{"formula": "ordered HfNCl0.5Br0.5", "sg": "R3m", "case": "free-standing 2D crystal, 1 ML", "xc": "PBE+D3(BJ)", "remark": "doubtful", "electron affinity χ [eV]": 4.1}
{"formula": "PdNiIn3", "sg": "P3m1", "xc": "PET-OMat-S (machine-learned potential)", "remark": "without LO-TO splitting", "highest-frequency Γ mode without LO–TO splitting [cm-1]": 195}
{"formula": "MgSn2Br6", "sg": "P-31m", "xc": "PET-OMAD-S (machine-learned potential)", "remark": "without LO-TO splitting", "highest-frequency Γ mode without LO–TO splitting [cm-1]": 204}
{"formula": "ordered Mg0.5Hg0.5Se0.5Te0.5", "sg": "R3m", "case": "(11-20) face, 11.1 Å thick film", "xc": "DFT-HSE06", "electron affinity χ [eV]": 4.1}
{"formula": "indium(III) antimonide (InSb)", "case": "film with its surfaces parallel to the (010) planes, thickness of about 9 Å, with substitution of the outermost Sb by Bi", "xc": "DFT-PBE", "E_vac − EF [eV]": 4.1}
{"formula": "ordered Mg0.4Cd0.6Se0.2Te0.8", "sg": "Cm", "case": "(010) face, 6.9 Å thick film", "xc": "DFT-PBE", "valence band maximum below the vacuum level [eV]": 5.5}
{"formula": "Zr3CN2", "sg": "Fmmm", "xc": "DFT-PBE", "unit-cell edge length a [Å]": 4.630, "unit-cell parameter b [Å]": 4.631, "unit-cell parameter c [Å]": 13.94, "density [g cm⁻³]": 6.972, "average nearest-neighbour interatomic distance [Å]": 2.306, "average distance from Zr to its 6 nearest neighbors [Å]": 2.318}
{"formula": "CsAuICl2", "sg": "Fmmm", "xc": "DFT-r2SCAN", "remark": "doubtful: it includes the strain energy of another functional's geometry", "ΔEf [eV per atom]": -1.2}
{"formula": "rhombohedral nickel(II) selenide", "xc": "DFT (LDA)", "electronic DOS in a window of about ±0.4 eV centered on the Fermi energy [states/eV per atom]": 0.550}
{"formula": "Ag5Pb2O6", "sg": "P-31m", "case": "Pb-site Sb (SbPb), 1 out of 4", "xc": "PET-OMat-S (machine-learned potential)", "substitution energy [eV]": -1.9}
{"formula": "RuIr2NiAl4", "sg": "R-3m", "case": "(10-10) face, 4.8 Å thick film", "xc": "DFT-PBEsol", "average nearest-neighbour interatomic distance [Å]": 2.473, "slab thickness between the outermost nuclei [Å]": 3.657, "smallest interatomic separation [Å]": 2.396}
{"formula": "Al2AsPO8", "sg": "I-4", "xc": "DFT (LDA)", "remark": "doubtful: it includes the strain energy of another functional's geometry", "enthalpy of mixing ΔH_mix from the I-4 end members AlAsO4 and AlPO4 [meV atom⁻¹]": 1.158}
{"formula": "PtNiSi2", "sg": "Pmc2_1", "case": "(010) face, 11.7 Å thick film", "xc": "r2SCAN+rVV10+SOC", "remark": "doubtful: it includes the strain energy of another functional's geometry", "specific surface energy [J/m2]": 2.5}
{"formula": "MgZn2SeTe2", "sg": "Imm2", "case": "(010) face, 8.6 Å thick film", "xc": "CHGNet 0.3.0 (machine-learned potential)", "specific surface energy [J/m2]": 0.2}
{"formula": "rock-salt lead(II) telluride", "case": "(001) face, 12.9 Å thick film", "xc": "vdW-DF-cx", "electron affinity χ [eV]": 3.6, "lab value": "PbTe (Fm-3m): electron affinity 4.6 eV (photoemission)"}
{"formula": "ordered Mo0.75W0.25Si2", "sg": "Immm", "case": "(010) face, 7.9 Å thick film", "xc": "DFT-r2SCAN", "E_vac − EF [eV]": 4.6}
{"formula": "Mg3Cd2ZnO6", "sg": "C2/m", "xc": "AM05", "hole conductivity effective mass (directional harmonic mean) [m0]": 1.473}
{"formula": "Ba4F4I3Cl", "sg": "I4mm", "xc": "DFT-PBEsol", "ΔEf [eV per atom]": -3.1}
{"formula": "AlRu", "case": "film with its surfaces parallel to the (110) planes, thickness of about 8 Å, with substitution of the outermost Al by Ga", "xc": "DFT (LDA)", "electronic DOS in a window of about ±0.2 eV centered on the Fermi energy [states/eV per atom]": 0.934}
{"formula": "PbCdSSe", "sg": "R3m", "case": "(11-20) face, 10.4 Å thick film", "xc": "r2SCAN+rVV10", "electron affinity χ [eV]": 3.5}
{"formula": "VN", "case": "(11-20) film, about 8 Å thick, with W for the outermost V", "xc": "DFT-PBEsol", "remark": "doubtful", "electronic DOS in a window of about ±0.2 eV centered on the Fermi energy [states/eV per atom]": 0.440}
{"formula": "CdMnBr3Cl", "case": "free-standing 2D crystal", "xc": "DFT-PBEsol", "average nearest-neighbour interatomic distance [Å]": 2.628, "thickness d from the bottommost to the topmost atom [Å]": 3.135, "unit-cell edge length a [Å]": 3.829, "unit-cell parameter b [Å]": 6.703, "average distance from Cl to its 3 nearest neighbors [Å]": 2.582, "average distance from Br to its 3 nearest neighbors [Å]": 2.715}
{"formula": "tetragonal Ba-122", "sg": "I4/mmm", "case": "(100) face, 7.8 Å thick film", "xc": "DFT-PBEsol", "remark": "doubtful", "E_vac − EF [eV]": 3.1, "lab value": "BaFe2As2 (122-type iron arsenide, I4/mmm): work function 1.8 eV ((001) face, photoemission spectroscopy)"}
{"formula": "Ga2NAs", "sg": "P3m1", "case": "(11-20) face, 7.2 Å thick film", "xc": "DFT-PBEsol", "average nearest-neighbour interatomic distance [Å]": 2.077, "slab thickness between the outermost nuclei [Å]": 6.727, "smallest interatomic separation [Å]": 1.833}